Simulation summary

Task: estimate the r2SCAN0 result for RbZnSbCl₆ (P312, no. 149).
Answer: calculated electronic band gap 5.15 eV

Task: estimate the HISS result for BeCd₃S₂Se₂ (R3m, no. 160).
Answer: calculated electronic band gap 0.95 eV

Task: estimate the GLLB-SC result for NaAlSe₂ (C2/c, no. 15).
Answer: calculated electronic band gap 4.98 eV

Task: estimate the r2SCANh result for ZnAlSbS (R3m).
Answer: calculated electronic band gap 0.71 eV

Task: estimate the HSE12+SOC result for α-Bi₂SeO₅ (under uniaxial strain of +1.6% in the [001] direction).
Answer: calculated electronic band gap 4.03 eV

Task: estimate the HSE06 result for Ba₂Zn (C2/m, no. 12).
Answer: calculated electronic band gap 0.00 eV

Q: What does HISS give for Zr₄AgGa (I422, no. 97) (under uniaxial strain of -1.6% in the [100] direction)?
A: The calculated electronic band gap is 0.00 eV.

Q: What does r2SCAN give for CdC₂N₂Se₂ (C2/c, no. 15)?
A: The calculated electronic band gap is 2.75 eV.

Task: estimate the AK13 result for Ca3Tl3SeS2Cl3 (Cm) (+2% uniaxial strain along [100], other dimensions held).
Answer: calculated electronic band gap 3.96 eV

Q: What does r2SCAN give for Ga₄AlP₃As₂ (R3m, no. 160) (constrained to the In₄AlP₃As₂ lattice)?
A: The calculated electronic band gap is 0.33 eV.

Q: What does PBEsol+DMFT give for h-ZrRuP (P-62m)?
A: The calculated electronic band gap is 0.00 eV.
Experiment gives ZrRuP (P-62m) a band gap of 0 eV (a metal, no gap).

Task: estimate the LAK result for AlAgZn (P6̄m2, no. 187) (constrained to the MgAgZn lattice).
Answer: calculated electronic band gap 0.00 eV

Q: What does r2SCAN give for LaPdNiP₂ (I4̄m2, no. 119)?
A: The calculated electronic band gap is 0.00 eV.

Q: What does HSE06 give for CaMgSe₂ (P4/mmm, no. 123) (under biaxial strain of -1% in the (100) plane)?
A: The calculated electronic band gap is 2.11 eV.

Task: estimate the OFR2 result for Ti4TaC4 (I4/m).
Answer: calculated electronic band gap 0.00 eV

Q: What does HSE06 give for Sc4AsSe3 (Cmmm) (+2% biaxial strain in the (001) plane)?
A: The calculated electronic band gap is 0.00 eV.